Computed values

We ran PBE0@PBE on monoclinic Sn₂K₂Se₅ (space group C2/c, no. 15) ((010) in-plane biaxial strain of -1%) and found that its computed bandgap is 2.30 eV.

We ran DFT (PBE) on tetragonal Zr₂Ge₂SO (space group P4mm, no. 99) and found that its computed bandgap is 0.00 eV.

We ran rev-vdW-DF2 on orthorhombic AlB₃As₄ (space group Imm2, no. 44) (at p = 1.5 GPa) and found that its computed bandgap is 0.00 eV.

We ran DFT (PBE) on trigonal WHfC (space group P3m1, no. 156) and found that its computed bandgap is 0.00 eV.

When tetragonal Bi₂OSCl₂ (space group P-4m2, no. 115) is calculated with r2SCAN+D4, the computed bandgap is 1.60 eV.

When In3AlN4 (space group Cmmm) is calculated with DFT (PBE), the computed bandgap is 0.29 eV.

When hexagonal MoZrS₄ (space group P-6m2, no. 187) (uniaxial strain ε = -0.8% along [0001]) is calculated with PBE+D3(BJ), the computed bandgap is 0.00 eV.

We ran r2SCAN+rVV10 on MoSeTe (space group P-6m2) and found that its computed bandgap is 0.54 eV.

When cubic tetrairon mononitride (space group Pm-3m, no. 221) (ferromagnetically ordered) is calculated with PW91, the computed bandgap is 0.00 eV.

Experimentally, HfO2 (phase not stated) has a band gap of 5.5 eV (bulk). When cubic HfO2 (space group Fm-3m) is calculated with DFT (PBE), the computed bandgap is 3.82 eV.

When Sr2HfZrO6 (space group P4/mmm) is calculated with DFT (PBE), the computed bandgap is 3.52 eV.

We ran rSCAN on In2PCl (space group P-6m2) (at 6 GPa) and found that its computed bandgap is 0.00 eV.

We ran HSE06@PBE on rhombohedral AlGa₄InP₆ (space group R3, no. 146) and found that its computed bandgap is 2.09 eV.

Experiment gives unstrained WO3 (monoclinic I (γ), P21/c) a band gap of 2.71 eV (quasi-cubic-like crystals, nearly equal {002}, {200}, {020} facets). When α-tungstic oxide (space group P4/nmm, no. 129) ((110) in-plane biaxial strain of -3%) is calculated with DFT (PBE), the computed bandgap is 0.62 eV.

When rhombohedral ordered Cd₀.₅Zn₀.₅Se₀.₂₅Te₀.₇₅ (space group R3m, no. 160) is calculated with DFT (PBEsol), the computed bandgap is 0.33 eV.

We ran DFT (PBE) on orthorhombic In₂AuAg₅ (space group C222, no. 21) (uniaxial strain ε = +0.8% along [010]) and found that its computed bandgap is 0.00 eV.

We ran DFT (PBE) on tetragonal ordered AlP₀.₅As₀.₅ (space group P-4m2, no. 115) (+1.5% shear, axes [001] and [110]) and found that its computed bandgap is 1.44 eV.

When TaNb4N5 (space group C2/m) (at 5 GPa) is calculated with DFT (r2SCAN), the computed bandgap is 0.00 eV.

We ran HSE06+D3(BJ) on rhombohedral ordered Cd₀.₅Zn₀.₅SiO₃ (space group R3, no. 146) and found that its computed bandgap is 4.52 eV.

As measured, GaP (F-43m) has a band gap of 2.25 eV (p-type). When rhombohedral gallium(III) phosphide (space group R-3m, no. 166) ((10-10) in-plane biaxial strain of -2.4%) is calculated with DFT-LDA, the computed bandgap is 0.59 eV.

When Fe3AuAlB7 (space group Pm) is calculated with rSCAN, the computed bandgap is 0.00 eV.

When a two-dimensional crystal of ordered GeSTe₀.₅Se₀.₅ (ε_biax = -0.8% in plane) is calculated with DFT-LDA, the computed bandgap is 0.00 eV.

As measured, unstrained NaNbO3 (perovskite, Pbcm) has a band gap of 3.3 eV. We ran HSE06@PBE on ilmenite-type sodium niobium oxide (space group R-3, no. 148) (uniaxial strain ε = +1% along [11-20]) and found that its computed bandgap is 5.98 eV.

When trigonal ordered Cd₀.₇₅Zn₀.₂₅Se (space group P3m1, no. 156) (uniaxial strain ε = +4.5% along [11-20]) is calculated with hybrid DFT (HSE06), the computed bandgap is 1.62 eV.

Measurements on Zn0.75Mg0.25S (alloy, P63mc) find a band gap of 3.95 eV (film, 300 K, optical transmission). When MgZn3S4 (space group Pmm2) (+2% biaxial strain in the (001) plane) is calculated with HSE06@PBE, the computed bandgap is 3.21 eV.

We ran DFT (r2SCAN) on orthorhombic Ni₄PdPtFe₂ (space group Pmmm, no. 47) and found that its computed bandgap is 0.00 eV.

We ran DFT (PBEsol) on Cs3Cl2Br (space group P-3m1) and found that its computed bandgap is 4.53 eV.

When monoclinic GaFeMnAs (space group P2₁, no. 4) ((010) in-plane biaxial strain of +1.5%) is calculated with DFT (r2SCAN), the computed bandgap is 0.00 eV.

In experiments on unstrained InTi2N (Cr2AlC type, P63/mmc), the band gap is 0 eV (a metal, no gap). When InTi₂N MAX phase (uniaxial strain ε = -2.25% along [11-20]) is calculated with DFT (r2SCAN), the computed bandgap is 0.00 eV.

When trigonal ZrHfCN (space group P3m1, no. 156) (uniaxial ε_[1-100] = +2.4%, ε_⊥ = 0) is calculated with DFT (r2SCAN), the computed bandgap is 0.00 eV.

Experiment gives BaSe (Fm-3m) a band gap of 3.6 eV. When rock-salt barium monoselenide (space group Fm-3m, no. 225) is calculated with revPBE, the computed bandgap is 2.11 eV.

When trigonal Ga₂ZnPt (space group P-3m1, no. 164) is calculated with DFT (PBEsol), the computed bandgap is 0.00 eV.